NiAs-type FeN (P63/mmc): theory against experiment

### Volume
| source | value | notes |
|---|---|---|
| r2SCAN | 8.67 Å³/atom | calculated |
| measured | 7.29 Å³/atom | diffraction |

### Bulk modulus
| source | value | notes |
|---|---|---|
| r2SCAN | 83.8 GPa | calculated |
| measured | 198 GPa | synchrotron powder XRD in a diamond anvil cell |
| measured | 185 GPa | single crystal, single-crystal synchrotron XRD in a diamond anvil cell |